{"compound": "tetragonal perovskite barium titanate", "method": "CHGNet 0.3.0 (machine-learned potential)", "volume [Å³ per atom]": 13.4, "experiment": "volume 12.86 Å³/atom (diffraction)"}
{"compound": "CdZnSe2", "space_group": "R3m", "method": "r²SCAN", "volume [Å³ per atom]": 25.7}
{"compound": "La2Ag3Ni", "space_group": "Pmm2", "method": "r²SCAN", "volume [Å³ per atom]": 23.5}
{"compound": "KNbO3", "space_group": "Pm-3m", "system": "at 8 GPa", "method": "r²SCAN", "volume [Å³ per atom]": 12.3, "experiment": "KNbO3 (P4mm) at ambient pressure: volume 12.98 Å³/atom (diffraction)"}
{"compound": "Rh2CoSe4", "space_group": "C2/m", "method": "SevenNet-0 (machine-learned potential)", "volume [Å³ per atom]": 17.7}
{"compound": "Au6PdV", "space_group": "C2/m", "method": "GGA-PBEsol", "volume [Å³ per atom]": 16.3}
{"compound": "C6H8F4Hg2N2", "space_group": "P-1", "method": "PET-MAD-S 1.6+D3(BJ) (machine-learned potential)", "volume [Å³ per atom]": 9.9}
{"compound": "Ir5Fe2Si", "space_group": "Pbam", "method": "r²SCAN", "remark": "not the ground state", "volume [Å³ per atom]": 13.6}